Simulation summary

L12 FeNi3, (110) in-plane biaxial strain of +1.6% by DFT (PBEsol) → net magnetization 1.18 μB per atom; vs observed: unstrained Fe0.25Ni0.75 (Pm-3m): saturation moment per atom 1.22 μB (single crystal, 300 K, atomically ordered, volume magnetization)
trigonal Ga3N2P (space group P3m1), (0001) in-plane biaxial strain of -1% by r2SCAN meta-GGA → DOS within ~0.4 eV of E_F 0.046 states/eV per atom
tetragonal ZnSnO2 (space group P4mm) by HSE06 hybrid DFT → calculated lowest direct band-gap energy E_dir 1.887 eV
monoclinic HfSSe (space group P21/m), -0.8% [001] uniaxial strain by SevenNet-l3i5+D3(BJ) (machine-learned potential) → atomic volume 23.0 Å^3/atom
orthorhombic In4As3Sb (space group Amm2), (001) in-plane biaxial strain of -3% by DFT (PBE) → atomic volume 30.2 Å^3/atom
rhombohedral bismuth iron oxide, (0001) in-plane biaxial strain of +0.75% by r2SCAN meta-GGA → maximum spin magnetic moment on a single atom 3.959 μ_B, strain energy E_s 1.211 meV/atom, average of the two in-plane principal stresses (tension taken as positive) 2.314 GPa; vs observed: unstrained BiFeO3 (rhombohedrally distorted perovskite, R3c): ordered moment 4.11 μB (single crystal, for Fe)
antiperovskite AlSc3C (space group Pm-3m) by DFT (PBEsol) → atomic volume 17.8 Å^3/atom
trigonal Hg2Pb2S3Se (space group P3m1), pressurized to 3 GPa by DFT (PBE) → calculated VBM–CBM gap 0.43 eV